DFT results

CaFe₁₁O₁₆ in P1, no. 1
functional: r2SCAN+U
volume per atom: 11.2 Å3/atom

LiCl·H₂O in Cmcm, no. 63
functional: r2SCAN+rVV10
volume per atom: 10.8 Å3/atom
experiment: volume = 11.26 Å³/atom (173 K, diffraction)

COS in R3m, no. 160
functional: rev-vdW-DF2
volume per atom: 21.2 Å3/atom

R-phase BiFeO₃
functional: DFT-r2SCAN
volume per atom: 12.5 Å3/atom
experiment: volume = 12.46 Å³/atom (298 K, diffraction)

TlNbSe₂ in P6̄m2, no. 187
functional: DFT-r2SCAN
volume per atom: 23.1 Å3/atom

TaWN in P4/nmm, no. 129
functional: DFT-r2SCAN
volume per atom: 12.4 Å3/atom

Tl3LuO4 in P3m1
functional: HSE06+D3
volume per atom: 16.3 Å3/atom

Hf₄WOsSb₂ in I4/mcm, no. 140, NM calculation
functional: DFT-PBE
volume per atom: 20.3 Å3/atom

CsRbPtAs2 in I4/m
functional: DFT-r2SCAN
volume per atom: 35.1 Å3/atom

LuZr₂Si₂ in P4/mbm, no. 127
functional: DFT-r2SCAN
volume per atom: 19.4 Å3/atom

Cs₂HgCl₄ in C222₁, no. 20
functional: r2SCAN+rVV10
volume per atom: 35.3 Å3/atom
experiment: Cs2HgCl4 (Pnma): volume = 35.14 Å³/atom (diffraction)

MnSiN₂ in P4̄m2, no. 115
functional: r2SCAN+rVV10
volume per atom: 10.3 Å3/atom
experiment: MnSiN2 (Pna21): volume = 10.89 Å³/atom (diffraction)

KRu4P4 in Cmmm, no spin
functional: r2SCAN+rVV10
volume per atom: 21.5 Å3/atom

PdTeCl in Pnma, no. 62
functional: HSEsol
volume per atom: 24.0 Å3/atom

RbPt₂CdIn in I4̄m2, no. 119
functional: DFT-r2SCAN
volume per atom: 24.1 Å3/atom

Cs3PaS4 in Pnma
functional: r2SCAN+rVV10
volume per atom: 38.6 Å3/atom

Cs₃PbI₅ in I4/mcm, no. 140, NM calculation
functional: DFT-PBE
volume per atom: 55.6 Å3/atom

NbBeBO in Cm, no. 8
functional: DFT-PBE
volume per atom: 10.4 Å3/atom

ThZrN2Se in P3m1
functional: DFT-r2SCAN
volume per atom: 17.9 Å3/atom

BiMnO3 in R-3
functional: DFT-HSE06
volume per atom: 12.4 Å3/atom

CsLuCdTe₃ in Cmcm, no. 63
functional: r2SCAN+rVV10
volume per atom: 36.1 Å3/atom
experiment: volume = 36.40 Å³/atom (293 K, diffraction)

CrTi₂VO₈ in Cmmm, no. 65
functional: DFT-r2SCAN
volume per atom: 10.1 Å3/atom

Y₃Np₂Au₂In₄ in Pbam, no. 55
functional: DFT-r2SCAN
volume per atom: 25.4 Å3/atom

Cs₃Bi₂Cl₉ in P3̄m1, no. 164
functional: r2SCAN+rVV10
volume per atom: 33.0 Å3/atom